[r²SCAN] NpRh4Zn3 in P4/mmm, No. 123: volume per atom = 14.9 A^3/atom
[r²SCAN] Sc5SbSe5 in Cm, No. 8: volume per atom = 22.8 A^3/atom
[r²SCAN] Sr4ZrN4 in P-1, No. 2: volume per atom = 19.8 A^3/atom
[r²SCAN] Cu2HgSnTe3Se in Cm, No. 8: volume per atom = 28.8 A^3/atom
[r2SCAN+rVV10] rocksalt BaTe in Fm-3m, No. 225: volume per atom = 43.2 A^3/atom [experiment: volume 42.62 Å³/atom (diffraction)]
[r²SCAN] Ir2ZrSi in Pnma, No. 62: volume per atom = 15.6 A^3/atom
[optB86b-vdW] ZrMo2O8 in C2/m, No. 12: volume per atom = 14.8 A^3/atom [experiment: ZrMo2O8 (C2/c): volume 13.00 Å³/atom (diffraction)]
[r2SCAN+rVV10] Ca3Au2Bi2 in Cmmm, No. 65: volume per atom = 26.4 A^3/atom
[r²SCAN] V2Cr2C3 in Cmcm: volume per atom = 9.4 A^3/atom
[r2SCAN+rVV10] CdAlSbS in Cc, No. 9: volume per atom = 26.5 A^3/atom
[r²SCAN] Li4BaP2 in R-3m: volume per atom = 19.2 A^3/atom
[r2SCAN+rVV10] Ca2La2MgTi3O12 in P1, No. 1: volume per atom = 11.6 A^3/atom